We ran GGA-PBEsol on ordered Mg$_{0.5}$Zn$_{0.5}$Se (11$\bar{2}$0) (R3m, #160) (12.2 Å film) and found that its electron affinity is 3.85 eV. When Zr$_{4}$CN (010) (Cmmm, #65) (3.8 Å film) is calculated with GGA-PBE, the N(E) within ~0.2 eV of E$_{F}$ is 0.948 states/eV per atom. When TiNbGe$_{2}$Si$_{2}$ (100) (C2, #5) (8.5 Å film) is calculated with GGA-PBEsol, the electron work function is 4.35 eV. We ran GGA-PBEsol on the (10-11) surface of ilmenite CdTiO3 (R-3) (8.7 Å film) and found that its VBM depth below vacuum is 6.22 eV. We ran r²SCAN on CdGePAs (11$\bar{2}$0) (R3m, #160) (10.2 Å film) and found that its VBM depth below vacuum is 4.98 eV. When substitutional chlorine on the sulfur site ($\mathrm{Cl_{S}}$) (next to 3 Ta) in TaWS$_{4}$ (P$\bar{6}$m2, #187) (1 in 16) is calculated with vdW-DF, the N(E) within ~0.4 eV of E$_{F}$ is 0.249 states/eV per atom. We ran WC on substitutional lead on the aluminum site ($\mathrm{Pb_{Al}}$) (site 1 of 3) in ordered Ga$_{0.5}$Al$_{0.5}$As (P1, #1) (1 in 6) and found that its calculated electronic gap between occupied and empty levels is 0.000 eV. When GaAl$_{5}$P$_{6}$ (Pm, #6) is calculated with GGA-PBEsol, the a-axis lattice constant is 6.688 Å, the b lattice parameter is 3.866 Å and the c lattice constant is 9.460 Å. We ran GGA-PBEsol on substitutional carbon on the germanium site ($\mathrm{C_{Ge}}$) (site 2 of 5) in SnGe$_{5}$Se$_{2}$Te$_{4}$ (Cm, #8) (20% C) and found that its a-axis lattice constant is 20.63 Å, its b lattice parameter is 3.968 Å, its c lattice constant is 7.525 Å, its mean distance between the dopant and its 6 nearest neighbours is 2.835 Å and its per-atom volume change ΔV/V$_{0}$ is -4.766 %. We ran r2SCAN+D3(BJ)-ATM on the neutral gallium vacancy ($\mathrm{V_{Ga}}$) (site 2 of 3) in ordered In$_{0.4}$Ga$_{0.6}$Sb (P1, #1) (30-atom cell, from the pure elements) (remark: doubtful: it includes the strain energy of another functional's geometry) and found that its formation energy E$_{f}$ is 2.36 eV. When wurtzite boron nitride (10$\bar{1}$0) (13.2 Å film) is calculated with HSE, the VBM depth below vacuum is 7.30 eV. When IrCuAl$_{2}$ (110) (Cmme, #67) (10.8 Å film) is calculated with GGA-PBEsol (remark: doubtful: it includes the strain energy of another functional's geometry), the surface energy per unit area is 1.83 J m⁻². We ran r²SCAN on SrMgSe$_{2}$ (110) (P4/mmm, #123) (8.9 Å film) and found that its nearest-neighbor distance averaged over all atoms is 2.806 Å, its film thickness t from the outermost nuclear positions is 6.287 Å and its shortest interatomic distance is 2.589 Å. When zinc-blende CdTe (F-43m) is calculated with PET-MAD-S 1.6 (machine-learned potential), the V/N is 35.2 A^3/atom. In the lab, it shows a volume of 34.01 Å³/atom (diffraction). When an ultrathin sheet of ScInSe$_{3}$ (P3m1, #156) (1 layer) is calculated with PBE+D3(BJ), the formation enthalpy is -1.02 eV atom⁻¹. When the neutral niobium vacancy ($\mathrm{V_{Nb}}$) in niobium monophosphide (NbP) (I4$_{1}$md, #109) (36-atom cell, P-rich) is calculated with PET-MAD-S 1.6+D3(BJ) (machine-learned potential), the formation energy E$_{f}$ is 1.24 eV. When InCu$_{3}$O$_{2}$ (100) (P2, #3) (13.7 Å film) is calculated with GGA-PBE, the surface energy per unit area is 0.41 J m⁻². When Ti$_{2}$NP (R$\bar{3}$m, #166) is calculated with DFT-LDA, the N(E) within ~0.2 eV of E$_{F}$ is 0.395 states/eV per atom and the ⟨v$_{F}$⟩ is 2.869 10⁵ m/s. We ran PBE+D3 on the (10-10) surface of wurtzite AlP (P63mc) (16.7 Å film) and found that its calculated band gap is 1.80 eV. In the lab, bulk AlP (zincblende, F-43m) shows a band gap of 2.4 eV (indirect). We ran GGA-PBE on Pt substituting for Ni in LaNi2P2 (I4/mmm) (1 in 10) and found that its N(E) within ~0.4 eV of E$_{F}$ is 0.465 states/eV per atom. We ran GGA-PBE on ordered Sb$_{2}$Te$_{1.5}$Se$_{1.5}$ (010) (Cm, #8) (6.2 Å film) (remark: doubtful: it includes the strain energy of another functional's geometry) and found that its surface energy per unit area is 0.28 J m⁻². When CdSb$_{2}$ (100) (Pna2$_{1}$, #33) (22.7 Å film) is calculated with GGA-PBE, the VBM depth below vacuum is 4.41 eV. When ScZn$_{3}$ (0001) (P6$_{3}$/mmc, #194) (8.8 Å film) is calculated with AM05 (remark: doubtful), the N(E) within ~0.2 eV of E$_{F}$ is 0.552 states/eV per atom. When substitutional tellurium on the selenium site ($\mathrm{Te_{Se}}$) (site 4 of 4) in a sheet of GeSb$_{2}$Se$_{4}$ (1 in 16) is calculated with HSE06@PBE (remark: doubtful: the step to a band edge, which was taken from another method's bands, may not hold here), the electron affinity is 4.42 eV. When 2H-carborundum (11$\bar{2}$0) (6.2 Å film, hydrogen-capped) is calculated with DFT-LDA, the VBM depth below vacuum is 5.41 eV. When ordered PbSe$_{0.6}$Te$_{0.4}$ (100) (C2/m, #12) (6.4 Å film) is calculated with vdW-DF, the electron affinity is 3.73 eV. We ran r2SCAN+rVV10 on 2H Cu$_{3}$Al martensite (remark: doubtful: it includes the strain energy of another functional's geometry) and found that its formation enthalpy is -0.19 eV atom⁻¹. Experiment gives Cu3Al (phase not stated) a formation enthalpy of -0.182 eV/atom (298 K). When Ru$_{3}$Rh (Pmmn, #59) is calculated with SevenNet-l3i5 (machine-learned potential) (remark: without LO-TO splitting), the highest Γ-point phonon frequency is 230 cm⁻¹. When ordered CuIn$_{0.5}$Al$_{0.5}$O$_{2}$ (P2/m, #10) is calculated with GGA-PBEsol, the a-axis lattice constant is 5.409 Å, the b lattice parameter is 3.060 Å and the c lattice constant is 5.970 Å. When K$_{5}$Ba$_{2}$Sb$_{3}$ (100) (I4/mmm, #139) (11.6 Å film) is calculated with r2SCAN+D3(BJ)-ATM (remark: doubtful: it includes the strain energy of another functional's geometry), the surface energy per unit area is 0.39 J m⁻². When TaNbC (P3m1, #156) is calculated with GGA-PBE (remark: doubtful), the ⟨v$_{F}$⟩ is 3.245 10⁵ m/s. We ran GGA-PBEsol on Li2NbBiO6 (R3) and found that its a-axis lattice constant is 5.345 Å and its c lattice constant is 14.31 Å.